Calculated properties

Calculations on Cu₂ZnSnSe₄ (copper zinc tin selenide) (I4̄2m) with PET-OMAD-S+D3(BJ) (machine-learned potential) yield a V/N of 21.9 A^3/atom. Experimentally, Cu2ZnSnSe4 (I-42m) has a volume of 22.93 Å³/atom (diffraction).